Calculations on hexagonal ZrNbAs₂ [P6₃mc, no. 186] with SevenNet-l3i5 (machine-learned potential) yield a min. optical phonon freq. at Γ (imag. as negative) of 74.82 1/cm. With DFT (LDA), we obtain for tetragonal ThNBr [P4/nmm, no. 129] (-1.5% biaxial strain in the (001) plane) (remark: doubtful: it relaxed to a cell whose proportions differ from the given one's by over 8%) a min. optical phonon freq. at Γ (imag. as negative) of 88.66 1/cm. With MACE-MPA-0 (machine-learned potential), we obtain for rhombohedral Ba₂OsBiO₆ [R3̄, no. 148] (+1.5% uniaxial strain along [1-100]) (remark: not the ground state) a min. optical phonon freq. at Γ (imag. as negative) of 51.99 1/cm. With DFT-r2SCAN, we obtain for GeO2 [P21/c] (on the lattice of TiO2) a min. optical phonon freq. at Γ (imag. as negative) of 107.7 1/cm, a mean electronic dielectric constant ε_∞ of 4.306 and a direction-averaged n(0) of 2.075. When unstrained GeO2 (P42/mnm) is measured, the electronic permittivity is 4.4 (along c). When unstrained GeO2 (amorphous) is measured, the refractive index is 1.6176 (at 486 nm). With PET-OMat-S (machine-learned potential), we obtain for tetragonal MgZrCd [P4/nmm, no. 129] a min. optical phonon freq. at Γ (imag. as negative) of 59.54 1/cm. With DFT-r2SCAN, we obtain for rhombohedral SnGe₄S₂Se₃ [R3m, no. 160] (remark: doubtful: it relaxed to a cell whose proportions differ from the given one's by over 8%) a min. optical phonon freq. at Γ (imag. as negative) of 35.56 1/cm. Calculations on orthorhombic Ag₂TeS [Cmc2₁, no. 36] with DFT-r2SCAN yield a min. optical phonon freq. at Γ (imag. as negative) of 22.43 1/cm. With SevenNet-l3i5 (machine-learned potential), we obtain for AlGa2PBi2 [I-4m2] a min. optical phonon freq. at Γ (imag. as negative) of 45.81 1/cm.